Computed values

crystal & space group & method & remark & result & lab value \\
\hline
cubic silicon diarsenide & - & RPBE & - & cell volume per atom 19.3 Å³/atom & volume = 18.21 Å³/atom (diffraction) \\
rhombohedral caesium germanium iodide & R3m & r2SCAN+D3 & - & a 8.358 Å; cell parameter along the c axis 10.614 Å & a = 8.358, c = 10.61 Å (293 K, diffraction) \\
delta-MoN & P63mc & vdW-DF3-opt2 & - & cell volume per atom 10.0 Å³/atom & volume = 10.01 Å³/atom (diffraction) \\
rock-salt titanium mononitride & Fm-3m & GGA-PBE & - & heat of formation -1.72 eV per atom & formation enthalpy = -337.6 kJ/mol (298.15 K) \\
chalcopyrite silver aluminum disulfide & - & GGA-PBEsol & - & heat of formation -0.76 eV per atom & - \\
alpha-molybdenum disilicide & - & PBE0 & - & stiffness matrix element C33 563 GPa; stiffness matrix element C44 226 GPa; stiffness matrix element C66 213 GPa & C33 = 514 GPa (C11b, single crystal, 0 K values), C44 = 204.2 GPa, C66 = 200 GPa (C11b, single crystal, 0 K values) \\
tetragonal Nd4InSbS9 & P43212 & LAK & - & heat of formation -1.80 eV per atom & - \\
tetragonal KO2 & I4/mmm & r²SCAN & - & cell volume per atom 17.0 Å³/atom & volume = 18.16 Å³/atom (diffraction) \\
CdI2-type ferrous iodide & - & B3LYP & it relaxed far from the starting structure & a 4.177 Å; cell parameter along the c axis 9.903 Å & a = 4.04, c = 6.74 Å (CdI2 type) \\
hexagonal Cs2W3O9(TeO3) & P63 & r2SCAN+rVV10, Reuss's bound, as under hydrostatic pressure & - & bulk modulus K 54 GPa & - \\
orthorhombic manganese metagermanate & Pbca & PBE+U & - & a 5.571 Å; unit-cell parameter b 19.595 Å; cell parameter along the c axis 9.443 Å & a = 5.477, b = 19.267, c = 9.248 Å (diffraction, on the paper's own axes) \\
NaCl-type cesium fluoride & - & HSE06+D3 & - & cell volume per atom 26.3 Å³/atom & volume = 27.11 Å³/atom (diffraction) \\
zinc-blende ZnS & F-43m & r2SCAN-L & without LO-TO splitting & top zone-centre optical mode 268 cm-1 & highest zone-centre phonon = 278 cm⁻¹ (at 16 K, by Raman scattering) \\
NaCl-type ytterbium monotelluride & - & vdW-DF2 & - & a 6.505 Å & a = 6.353 Å (NaCl type) \\
farringtonite Mg3(PO4)2 & P21/c & MS2 & - & a 5.073 Å; unit-cell parameter b 8.214 Å; cell parameter along the c axis 8.837 Å; crystallographic angle β 120.85 ° & a = 10.215, b = 4.739, c = 5.907 Å (chopinite (Mg-sarcopside), Mg3(PO4)2-II, 298 K, P21/a setting, powder XRD, on the paper's own axes) \\
Cr2GaC & P63/mmc & AM05 & - & rigidity modulus μ of the isotropic aggregate 134 GPa; isotropic Young's modulus 330 GPa; orientation-averaged Poisson's ratio 0.231; stiffness matrix element C11 361 GPa; stiffness matrix element C12 91.2 GPa; stiffness matrix element C13 142 GPa & - \\
stibnite antimony(III) sulfide & Pnma & LDA & - & v_L 3.63 km/s; transverse sound velocity v_t 2.05 km/s; Debye temperature T_D 233 K & Debye temperature = 310 K (orthorhombic) \\
pyrite-type platinum diantimonide & - & optB86b-vdW & - & stiffness matrix element C33 220 GPa; stiffness matrix element C44 45.9 GPa; stiffness matrix element C66 45.9 GPa & C44 = 59 GPa (pyrite, single crystal, 298 K, ultrasonic pulse-echo) \\
tetragonal magnesium fluoride & - & AM05 & without LO-TO splitting & top zone-centre optical mode 492 cm-1 & highest zone-centre phonon = 511.2 cm⁻¹ (rutile, single crystal, 300 K, Raman spectroscopy) \\
brown phase BaNd2CuO5 & - & B3LYP & - & heat of formation -2.83 eV per atom & - \\
Mn2SiO4 & Pnma & LAK & - & v_L 7.00 km/s; transverse sound velocity v_t 3.59 km/s; Debye temperature T_D 523 K & longitudinal speed of sound = 6.988 km/s (olivine, single crystal, 298 K, Hill average of single-crystal constants, resonance), transverse speed of sound = 3.636 km/s (olivine, single crystal, 298 K, Hill average of single-crystal constants, resonance), Debye temperature = 535.2 K (olivine, single crystal, 298 K, from elastic constants, Hill average of single-crystal constants, resonance) \\
demicheleite-(Br) (bismuth sulfide bromide) & - & MS2 & - & cell volume per atom 28.4 Å³/atom & volume = 26.00 Å³/atom (diffraction) \\
trigonal hydrated lime & P-3m1 & HSE & - & cell volume per atom 11.2 Å³/atom & volume = 10.84 Å³/atom (83 K, diffraction) \\
TiOBr & Pmmn & revPBE+D3 & - & magnetic moment 0.00 μ_B/atom & - \\